Calculated properties

crystal & space group & case & functional & remark & result & experiment \\
\hline
WRh6Sn & P4/mmm & Mo substituting for W, 1 in 4 & r2SCAN+D3(BJ) & - & density of electronic states g(E) within roughly 0.4 eV on either side of the Fermi level 0.623 states/eV per atom & - \\
orthorhombic ZrAu$_3$ & Pmmn, no. 59 & (100) slab, film thickness 12.0 Å & HISS+SOC & - & work function Φ 4.83 eV & - \\
tetragonal Y$_2$Ni$_3$ZnGa$_4$ & P$\bar{4}$m2, no. 115 & - & HISS & - & density of electronic states g(E) within roughly 0.4 eV on either side of the Fermi level 0.440 states/eV per atom & - \\
tetragonal ZrPd$_2$ & I4/mmm, no. 139 & neutral C at an interstitial site, 27 atoms per supercell & vdW-DF-C09 & - & density of electronic states g(E) within roughly 0.4 eV on either side of the Fermi level 0.504 states/eV per atom & - \\
hexagonal YScIr & P$\bar{6}$2m, no. 189 & (10$\bar{1}$0) slab, film thickness 6.1 Å & vdW-DF-C09 & doubtful: it includes the strain energy of another functional's geometry & γ$_{surf}$ 1.71 J m-2 & - \\
tetragonal Ba$_5$Zn$_4$Ga & P4/mmm, no. 123 & - & PBEsol & - & V/N 31.8 Å³/atom & - \\
CuHgF5 & C2/m & Zn substituting for Cu, 1 in 4 & r²SCAN & doubtful: the moment doesn't fit the electron count, so bands are partly filled on this k-mesh & calculated widest gap in the density of states around E$_F$ 1.472 eV; calculated ε(lowest unoccupied) − ε(highest occupied) 0.000 eV & - \\
rhombohedral K$_4$CdCl$_6$ (potassium hexachlorocadmate) & R$\bar{3}$c, no. 167 & neutral interstitial Cd, vs. pure elements, 44 atoms/cell & HSE06 & doubtful: it includes the strain energy of another functional's geometry & formation energy 2.28 eV & - \\
zinc-blende ZnSe & F-43m & Ir substituting for Zn, 1 in 16 & OFR2 & - & net spin magnetic moment per cell 3 μ_B; max. atomic spin moment m$_s$ 1.638 μ_B & - \\
CdI$_2$ (cadmium iodide) & - & atomically thin sheet & r²SCAN & - & E$_{vac}$ − E$_{VBM}$ 6.70 eV & - \\
Cs2SrSn2Se4 & C2/m & - & r2SCAN+D3(BJ)-ATM & - & directionally averaged hole effective mass (harmonic mean) 0.607 m_e & - \\
trigonal TaNb$_2$CN$_2$ & P3m1, no. 156 & C-site O (site 1 of 2), 1 out of 8 & PBEsol & - & density of electronic states g(E) within roughly 0.4 eV on either side of the Fermi level 0.299 states/eV per atom & - \\
tetragonal ScVAu$_4$ & P4/mmm, no. 123 & - & PBEsol & - & density of electronic states g(E) within roughly 0.4 eV on either side of the Fermi level 0.553 states/eV per atom; spin polarisation of the electronic states near the Fermi level 40.38 %; max. atomic spin moment m$_s$ 1.526 μ_B & - \\
Pb2Sn4TeSSe4 & Cmmm & - & PBEsol & - & average distance from Te to its 6 nearest neighbors 3.060 Å & - \\
Mg2Sc2Ir4B & I4/mmm & - & r²SCAN & - & E$_{form}$ -0.75 eV atom⁻¹ & - \\
La3Pd3Ge & Imm2 & (010) surface, 8.6 Å film & r²SCAN & - & average distance from each atom to its closest neighbor 2.760 Å; slab thickness between the outermost nuclei 6.909 Å; shortest interatomic contact 2.506 Å & - \\
tetragonal Sr$_3$SiO$_5$ (tristrontium silicate) & P4/ncc, no. 130 & Sr-site In (6-fold site), 1 out of 12 & r2SCAN+D3(BJ) & - & net spin magnetic moment per cell 1 μ_B; max. atomic spin moment m$_s$ 0.183 μ_B & - \\
orthorhombic Ba$_2$Au$_2$Sn & Immm, no. 71 & (100) slab, film thickness 7.1 Å & PBEsol & - & work function Φ 2.82 eV & - \\
tetragonal CsRbMg$_2$Sb$_2$ & P4mm, no. 99 & - & HSE06 & - & calculated widest gap in the density of states around E$_F$ 1.488 eV; calculated ε(lowest unoccupied) − ε(highest occupied) 1.488 eV & - \\
tetragonal Au$_5$SiSb & P4/mmm, no. 123 & Au-site Pt (12-fold site), 1 out of 20 & r²SCAN & - & density of electronic states g(E) within roughly 0.4 eV on either side of the Fermi level 0.269 states/eV per atom & - \\
chalcopyrite CdGeAs2 & I-42d & P substituting for As, 1 in 16 & PBE0 & - & calculated widest gap in the density of states around E$_F$ 1.094 eV; calculated ε(lowest unoccupied) − ε(highest occupied) 1.094 eV & undoped CdGeAs2 (I-42d): band gap = 0.57 eV \\
tetragonal FePt$_4$Pd$_4$ & I4/mmm, no. 139 & (100) slab, film thickness 8.2 Å & r²SCAN & - & density of electronic states g(E) within roughly 0.2 eV on either side of the Fermi level 0.889 states/eV per atom; spin polarisation of the electronic states near the Fermi level -22.33 %; max. atomic spin moment m$_s$ 3.585 μ_B & - \\
rhombohedral germanium telluride & - & Ge-site Cr, doped with 12.5% chromium & AM05 & - & calculated ε(lowest unoccupied) − ε(highest occupied) 0.000 eV & - \\
ZnBi$_2$F$_{12}$ & - & atomically thin sheet & PBEsol & - & electron affinity χ 8.04 eV & - \\